Benchmark for SmFeSb3 (Pbcm)

Volume: lab: 23.31 Å³/atom (298 K, diffraction) | calculated: r²SCAN 24.35 Å³/atom